DFT results

At the DFT (r2SCAN) level, BaCd2PAs (P4mm) shows a volume per atom of 30.1 Å3/atom.
According to PET-MAD-S 1.6 (machine-learned potential), ScPb2BiS6 (Fm-3m) has a volume per atom of 25.6 Å3/atom.
According to PET-OMat-S (machine-learned potential), TiPdSi2 (Pmc2_1, No. 26) (-0.5% biaxial strain in the (100) plane) has a volume per atom of 14.9 Å3/atom.
At the PET-OMat-S (machine-learned potential) level, potarite (PdHg) (P4/mmm, No. 123) shows an arithmetic mean of the Voigt and Reuss shear moduli of 31.78 GPa, a Young's modulus (Voigt–Reuss–Hill average) of 87.16 GPa, a C11 of 148.7 GPa, a C12 of 88.06 GPa, a C13 of 101.3 GPa and a C33 of 136.5 GPa.
According to DFT (r2SCAN), α-Sr3P2O8 (R-3m, No. 166) (+1% uniaxial strain along [11-20]) has a lattice parameter along the a axis of 5.392 angstrom, a lattice parameter c of 19.79 angstrom, a density of 4.496 g/cc, a nearest-neighbor distance averaged over all atoms of 1.758 angstrom, a shortest center-to-vertex distance in the Sr coordination polyhedron of 2.436 angstrom and a longest Sr–neighbour distance in the first coordination sphere of 2.776 angstrom. In the lab, unstrained Sr3P2O8 (palmierite, R-3m) shows a = 5.388, c = 19.786 Å. In the lab, unstrained Sr3P2O8 (trigonal, R-3m) shows a density of 4.53 g/cm³.
At the DFT-LDA level, WO2Cl (P4/mmm, No. 123) (-0.8% biaxial strain in the (001) plane) shows a N(E) within ~0.2 eV of E_F of 0.336 states/eV per atom, an average Fermi velocity of 6.422 10⁵ m/s, an E_strained − E_unstrained of 4.176 meV per atom and an average of the two in-plane principal stresses (tension taken as positive) of -4.996 GPa.
At the PBE0@PBE level, ordered W0.5Mo0.5O3 (P4cc, No. 103) (-1.5% biaxial strain in the (100) plane, other dimensions held) shows a calculated E_g (direct) of 3.097 eV.
According to DFT (PBEsol), ZrVTa2Ti2C6 (P3m1) (-3% biaxial strain in the (0001) plane) has a lattice parameter along the a axis of 3.014 angstrom, a lattice parameter c of 15.43 angstrom, a density of 9.195 g/cc, a nearest-neighbor distance averaged over all atoms of 2.142 angstrom, a shortest center-to-vertex distance in the Ti coordination polyhedron of 2.116 angstrom and a longest Ti–neighbour distance in the first coordination sphere of 2.162 angstrom.
According to GFN1-xTB (tight binding), ordered W0.25Mo0.75S2 (Cm, No. 8) (remark: doubtful: it relaxed to a cell whose proportions differ from the given one's by over 8%) has a hole effective mass m_h* harmonically averaged over directions of 0.879 mₑ.
At the PBE0 level, InS (P-6m2) shows a calculated E_gap of 2.17 eV. In the lab, InS (orthorhombic, Pnnm) shows a band gap of 2.07 eV (4.2 K).
At the PBE+D3 level, Sn4C3Ge (Amm2) (remark: doubtful: it includes the strain energy of another functional's geometry) shows a formation energy from the elements of 0.81 eV per atom.
At the PET-OMat-S (machine-learned potential) level, PbSi4C5 (R3m, No. 160) (-1.2% biaxial strain in the (0001) plane) shows a min. optical phonon freq. at Γ (imag. as negative) of 68.82 1/cm.
According to DFT (PBEsol), HgCoO2 (R3m, No. 160) (remark: not the ground state) has a volume per atom of 13.6 Å3/atom.
According to r2SCAN+D4, AgInBr4 (P3m1, No. 156) (remark: doubtful: it includes the strain energy of another functional's geometry) has a formation energy from the elements of -0.70 eV per atom.
According to DFT (r2SCAN), CoSnAs6O18 (P1, No. 1) has a highest spin moment of any atom of 2.720 Bohr magnetons.
According to PW91, NaBiS2 (R-3m, No. 166) (at 3 GPa) has a calculated E_g (direct) of 1.568 eV. Experimentally, NaBiS2 (alloy, Fm-3m) has a band gap of 1.4 eV (nanostructure, optical absorption).
According to MACE-MPA-0 (machine-learned potential), EuSnN2 (P3m1, No. 156) (+1.6% biaxial strain in the (0001) plane) has an E_strained − E_unstrained of 0.858 meV per atom and an average of the two in-plane principal stresses (tension taken as positive) of 0.592 GPa.
At the DFT (PBEsol) level, ZrCo2 (Fd-3m, No. 227) shows a density of 8.800 g/cc, a nearest-neighbor distance averaged over all atoms of 2.546 angstrom, a lattice parameter along the a axis of 6.809 angstrom and a mean Co-site bond distance (CN = 6) of 2.407 angstrom. Experiment gives it a density of 8.46 g/cm³ and a = 6.933 Å (diffraction).
At the revPBE level, AgAuGa2O4 (P-6m2, No. 187) (remark: doubtful: it includes the strain energy of another functional's geometry) shows a formation energy from the elements of -1.05 eV per atom.
At the HSE06@PBE level, LuYAl2O6 (P4/mmm) shows a calculated E_gap of 4.76 eV.
According to rigid-ion Morse (force field), ordered Sn0.25Ge0.25Si0.5O2 (P1, No. 1) (+1.2% biaxial strain in the (001) plane) has a volume per atom of 17.3 Å3/atom.
According to DFT (PBE), ordered Mg1.5Zn1.5WN4 (Pm, No. 6) (+1.5% biaxial strain in the (001) plane) has a calculated E_g (direct) of 3.178 eV.
According to DFT (PBEsol), ordered PbSe0.25S0.25Te0.5 (P4/mmm, No. 123) (+4.5% shear strain between [001] and [110]) has an E_strained − E_unstrained of 2.521 meV per atom and a σ_shear of 0.633 GPa.
At the WC level, TiNF (F-43m, No. 216) shows a volume per atom of 9.7 Å3/atom.